Calculated properties

According to PBE+D3(BJ), Ca2O (R-3m, rhombohedral) (remark: without LO-TO splitting) has a highest zone-center phonon frequency of 285 cm-1.

According to PBEsol, MoB4 (Immm) (-1% biaxial strain in the (001) plane) has a calculated band gap of 0.0 eV.

At the LDA level, diamond-cubic Ge (Fd-3m) (remark: without LO-TO splitting) shows a highest zone-center phonon frequency of 294 cm-1. In experiments on it, the highest zone-centre phonon is 300 cm⁻¹ (at room temperature, by Raman spectroscopy, on intrinsic Ge).

At the PBE level, Ga2AlAs2Sb (Cm, monoclinic) (-2.25% uniaxial deformation along [001], cell otherwise fixed) shows a mean distance to the nearest neighbour of 2.497 Å, a shortest distance from Ga to its first shell of neighbours of 2.477 Å and a longest distance from Ga to its first shell of neighbours of 2.653 Å.

According to AM05, Nb2AsP (Imm2, orthorhombic) (under biaxial strain of -1% in the (001) plane) has an energy relative to the unstrained cell of 3.853 meV/atom and a mean in-plane stress, positive in tension of -3.627 GPa.

At the PBE level, WMo2 (Fmmm, orthorhombic) (under biaxial strain of +0.75% in the (001) plane) shows a lattice constant a of 3.193 Å, a lattice constant b of 4.515 Å, a lattice constant c of 13.38 Å, a density of 12.94 g/cm³, a mean distance to the nearest neighbour of 2.739 Å and a shortest distance from W to its first shell of neighbours of 2.744 Å.

According to PBEsol, Fe2Co (I4/mmm, tetragonal) (remark: not the ground state; doubtful) has a net magnetic moment of 1.5 μB/atom.

At the LAK level, EuO (Fm-3m) (+1% uniaxial strain along [111]) shows a mean Fermi velocity of 1.361 10⁵ m/s, a largest spin moment on one atom of 6.475 μB, an energy relative to the unstrained cell of 0.579 meV/atom and a uniaxial stress, positive in tension of 1.361 GPa. In the lab, unstrained EuO (rock salt, Fm-3m) shows an ordered moment of 6.9 μB (for Eu).